* Co5Sb5V4 in I-4, under biaxial strain of -1% in the (100) plane: mBJ calculated direct band gap 1.105 eV
* Pb2SeS in P-4m2: HSE06 calculated direct band gap 1.475 eV; vs experiment: PbS0.5Se0.5 (alloy, Fm-3m): band gap 0.33 eV (300 K)
* ordered InP0.2As0.8 in I-4, external pressure of 3 GPa: HSE06 calculated direct band gap 0.838 eV
* La2O7Zr2 in P2_1: HSE06 calculated direct band gap 5.545 eV
* Hf3O18Y4Zr3 in Cm: r2SCAN0 calculated direct band gap 5.603 eV
* wurtzite-stannite CdCu2GeS4, under biaxial strain of -1% in the (010) plane: r2SCAN calculated direct band gap 0.867 eV; vs experiment: unstrained CdCu2GeS4 (Pmn21): band gap 2.04 eV (powder, external quantum efficiency edge)
* Al2Cu4InS4ScSe4 in C2, under biaxial strain of +1% in the (100) plane: HSE06 calculated direct band gap 2.110 eV
* SrSiO3 in Pm-3m, -0.5% biaxial strain in the (001) plane: PBEsol calculated direct band gap 3.675 eV
* Sc2Te3 in R-3c: TASK calculated direct band gap 1.112 eV
* Ca2O12Pd2SeTe in C2: HSE06 calculated direct band gap 3.624 eV, m_h* (harmonic average over directions) 3.387 m_0
* Al4SiC4 in P63mc, -3% biaxial strain in the (0001) plane: HSE06 calculated direct band gap 2.699 eV, m_h* (harmonic average over directions) 0.966 m_0, strain energy 33.58 meV atom⁻¹, avg. in-plane stress (+ = tension) -17.02 GPa; vs experiment: unstrained Al4SiC4 (hexagonal wurtzite-type Al4SiC4, P63mc): smallest direct gap 3.2 eV (phase modulated spectroscopic ellipsometry)
* ordered BCl0.5Br2.5 in Pm, external pressure of 1 GPa: HSE06+D3 calculated direct band gap 5.268 eV
* NbO4Sc in Cmmm, under uniaxial strain of +0.8% in the [100] direction: evGW0@r2SCAN calculated direct band gap 3.909 eV; vs experiment: unstrained NbO4Sc (monoclinic wolframite-type, P2/c): band gap 4.8 eV (powder, UV-vis diffuse reflectance)
* Ga2N4ScY in Pmm2: r2SCAN50 calculated direct band gap 6.173 eV
* Mg2Pb2SSe3 in P4mm, under biaxial strain of +1.5% in the (110) plane: HSE06 calculated direct band gap 1.643 eV, strain energy 3.417 meV atom⁻¹, avg. in-plane stress (+ = tension) 1.426 GPa
* ordered Mg0.75Hg0.25S in Pmm2: PBEsol calculated direct band gap 1.815 eV
* Mg4O7Zn3 in R-3m, external pressure of 4 GPa: PBEsol calculated direct band gap 2.475 eV
* BiCa2OPSr2 in I4mm: DD-r2SCANH calculated direct band gap 1.767 eV
* C6H4Br2O2Se in Pc, external pressure of 1.5 GPa: r2SCAN+D3(BJ)-ATM calculated direct band gap 3.154 eV
* C17H15NO4 in P1, +2% (001) biaxial strain, out-of-plane dimension fixed: HSE06+D3(BJ) calculated direct band gap 3.453 eV
* Ga6Al2Se5S3 in P3m1, at 2 GPa: GW (G₀W₀@r2SCAN) calculated direct band gap 2.737 eV
* BiNaS2 in I4_1/amd, under uniaxial strain of -0.5% in the [110] direction: HSE06@PBE calculated direct band gap 1.256 eV; vs experiment: BiNaS2 (alloy, Fm-3m): band gap 1.4 eV (nanostructure, optical absorption)
* rhombohedral Bi2Te3 in R-3m, under uniaxial strain of +2.4% in the [0001] direction: LDA calculated direct band gap 0.476 eV; vs experiment: unstrained Bi2Te3 (R-3m): smallest direct gap 0.18 eV
* InGaS3 in P61, -4.5% uniaxial strain along [0001]: HSE06 calculated direct band gap 3.332 eV, strain energy 8.799 meV atom⁻¹, axial stress under uniaxial loading (tensile positive) -2.413 GPa; vs experiment: unstrained InGaS3 (P61): band gap 2.73 eV (imaging spectroscopic ellipsometry)